Simulation summary

Hf₂CN₄ (101̄1) [P3̄m1], 14.2-Å-thick slab | r2SCAN | theoretical smallest direct gap: 3.140 eV
ordered Sr₂.₅Ca₀.₅Sn₅ [Amm2] | r2SCAN | transverse speed of sound in a polycrystal: 1.946 km/s | elastic Debye temperature: 204.7 K
Hf2Pt2AlSb [I-42d] | HSE06 (remark: doubtful: it includes the strain energy of another functional's geometry) | formation energy: -1.21 eV/atom
titanium orthosilicate (010) [Cmmm], 12.6-Å-thick slab | PET-OMAD-S (machine-learned potential) | surface energy: 1.04 J/m2
ordered Sr₀.₅Ca₁.₅Cd₂P₃ [Cm] | PET-OMAD-S (machine-learned potential) | volume: 22.0 Å³/atom
Sr₂CaIr (010) [Pnma], 4.8-Å-thick slab | optB88-vdW (remark: doubtful) | density of states within about 0.2 eV of the Fermi level: 0.566 states/eV per atom
LaAgCdP2 [P3m1], Co substituting for Ag, 1 in 9 | PBEsol | substitution energy: 0.66 eV
CoBr2 [P-3m1] | HSE12 | theoretical band gap: 4.22 eV; vs observed: CoBr2 (P-3m1): band gap 3.0 eV (film, 1 layer, scanning tunnelling spectroscopy)
InSn [I41/amd], (110) surface, 6.9 Å film | r2SCAN | density of states within about 0.2 eV of the Fermi level: 0.380 states/eV per atom
α-PbO2-type tin dioxide (110) [Pbcn], 11.0-Å-thick slab | HSE06 | ionization energy: 8.31 eV; vs observed: SnO2 (P42/mnm): ionisation energy 8.6 eV
Li3CeBi2 [P-3m1] | SCAN+rVV10 | net magnetic moment: 0.17 μB/atom
ordered Mg₀.₅Zn₀.₅La₂ [P4/mmm], Al substituting for Mg (AlMg), on 1 of 4 sublattice sites | rev-vdW-DF2 | density of states within about 0.4 eV of the Fermi level: 1.184 states/eV per atom
Hf4SSe3Te4 [Pm], neutral Se-on-Te antisite (site 2 of 4), 24-atom cell | rVV10 | density of states within about 0.4 eV of the Fermi level: 0.168 states/eV per atom
Ta₂W₃S₉Se [R3m], neutral W monovacancy (VW) (site 2 of 3), 45-atom supercell, referenced to the pure elements | optB88-vdW (remark: doubtful: it includes the strain energy of another functional's geometry) | formation energy: 5.38 eV
Y₆RuSb₂ [P6̄2m], neutral Y monovacancy (VY) (11-fold site), 27-atom supercell, referenced to the pure elements | r2SCAN+SOC (remark: doubtful: it includes the strain energy of another functional's geometry) | formation energy: 1.73 eV
ordered Zr₀.₆Ti₀.₄O [C2/m] | optB86b-vdW (remark: doubtful: the average over energy may be far from the value at the Fermi level itself, and can even change the other way) | density of states within about 0.4 eV of the Fermi level: 0.451 states/eV per atom
V₂W₃CN₄ [P3m1] | r2SCAN | density of states within about 0.4 eV of the Fermi level: 0.378 states/eV per atom
Ba₂LaFeO₆ [Fm3̄m] | PBEsol (remark: not the ground state) | volume: 14.4 Å³/atom
Sc₂ZrNi₄Si₄ [Immm], Ge substituting for Si (GeSi) (9-fold site), with 12.5% germanium | r2SCAN | lattice constant a: 3.823 Å | lattice constant b: 6.426 Å | lattice constant c: 12.65 Å | mean distance from the doped site to its 9 nearest neighbours: 2.671 Å | change in volume per atom: 0.638 %
Cu₃Ag₆Pd₃Sn₄ [Cm] | HSE06 (remark: doubtful: it includes the strain energy of another functional's geometry) | formation energy: -0.18 eV/atom
MnNi₂ (001) [I4₁/amd], 5.4-Å-thick slab | PBEsol+SOC | theoretical band gap: 0.00 eV
RbCaCl3 [P4/mbm], (100) surface, 3.7 Å film | PBEsol | ionization energy: 6.57 eV
Sc3SiTe2 [C2/m], I substituting for Te (site 2 of 3), 1 in 12 | r2SCAN+SOC | density of states within about 0.4 eV of the Fermi level: 0.430 states/eV per atom
ordered Cd₀.₃₇₅Zn₀.₆₂₅O [Pm] | SevenNet-l3i5 (machine-learned potential) | formation energy: -1.23 eV/atom